DFT results

1. CaCrS2 (space group P4/nmm): PBEsol cell volume per atom 20.2 Å3/atom
2. TaVCo6 (space group Pmm2): r2SCAN (remark: doubtful) cell volume per atom 11.7 Å3/atom
3. Ta3Zr2Fe2 (space group C2/m): r2SCAN cell volume per atom 17.4 Å3/atom
4. Ag2CuIn4 (space group C2/m), at 2 GPa: PBEsol cell volume per atom 20.0 Å3/atom
5. NbCo3 (space group I4/mmm): PBEsol cell volume per atom 11.7 Å3/atom
6. TlAlO2 (space group Ima2): PBEsol cell volume per atom 14.8 Å3/atom; vs experiment: TlAlO2 (R-3m): volume = 14.90 Å³/atom (diffraction)
7. Pd4Ag5 (space group Immm), +3% biaxial strain in the (100) plane: r2SCAN cell volume per atom 16.7 Å3/atom
8. SnNi3S4 (space group P-43m): PET-OMat-S (machine-learned potential) cell volume per atom 17.6 Å3/atom
9. perovskite-type Mn4C (space group Pm-3m): SevenNet-l3i5 (machine-learned potential) cell volume per atom 10.7 Å3/atom
10. BeZn3Se4 (space group P-43m): MS-B86bl cell volume per atom 21.6 Å3/atom
11. Sr2Mg2ZnAu3In4 (space group Cm): PBEsol cell volume per atom 23.5 Å3/atom
12. CCl2F2 (space group Fdd2), at 2 GPa: HSE06+D3 cell volume per atom 17.3 Å3/atom